DFT results

1. Na6B2O7 (space group P-1, #2): HSE06 computed energy band gap 4.80 eV
2. Nb3AgO8 (space group C2/c, #15): HSE06 computed energy band gap 2.99 eV
3. InLu3N4 (space group P2/c, #13): HSE06 computed energy band gap 2.22 eV
4. Zr5ThC5N (space group P21/m, #11): r²SCAN computed energy band gap 0.00 eV
5. Zn3Cs2Se4 (space group Ibam, #72): HSE06 computed energy band gap 3.38 eV
6. W2CuLa6O13Cl5 (space group P-1, #2): HSE06 computed energy band gap 3.26 eV
7. Sm4(HO2)(SeO4)4(OH)3·4H2O (space group P1, #1): HSE06 (remark: 4f levels left out) computed energy band gap 4.57 eV
8. GeSe (space group Pca21, #29): HSE06 computed energy band gap 1.10 eV; vs experiment: GeSe (Pnma): band gap = 1.0 eV (single crystal, optical absorption)